- GaSiCN in P3m1: GGA-PBEsol volume 10.8 Å^3/atom
- Cs3NaAu4 in Pm-3m: HSE volume 46.9 Å^3/atom
- CdMgSSe in R3m, -0.75% biaxial strain in the (0001) plane: PET-OMat-S+D3(BJ) (machine-learned potential) volume 25.2 Å^3/atom
- Hf<sub>2</sub>Zr<sub>8</sub>CuAu in I4/mmm: r2SCAN+SOC volume 21.6 Å^3/atom
- HfTi<sub>2</sub>N in Cmmm: r²SCAN volume 14.8 Å^3/atom
- zircon-type YVO<sub>4</sub>: r²SCAN volume 13.3 Å^3/atom [observed: volume = 13.28 Å³/atom (diffraction)]
- Mg<sub>2</sub>VO<sub>4</sub> in C2/m: HSE12 volume 11.2 Å^3/atom
- Al2NP in R3m: rVV10 volume 15.5 Å^3/atom
- Ta<sub>3</sub>Au<sub>2</sub> in I4/mmm: HSE volume 17.5 Å^3/atom
- CdHgSTe in Cm: HSE volume 30.2 Å^3/atom
- LuTeCl in P4/nmm: PBEsol+U volume 23.4 Å^3/atom
- Pt2CuAl in Pmmm: r²SCAN volume 13.8 Å^3/atom
- Hf2PdN in P63/mmc: MS2 volume 14.8 Å^3/atom
- Pb<sub>2</sub>IrRhN<sub>2</sub> in Pmmm: HSE volume 18.7 Å^3/atom
- SnSi6C in Pm: GFN1-xTB (tight binding) volume 19.5 Å^3/atom
- Ga2B2AsBi3 in C2: HSE volume 23.3 Å^3/atom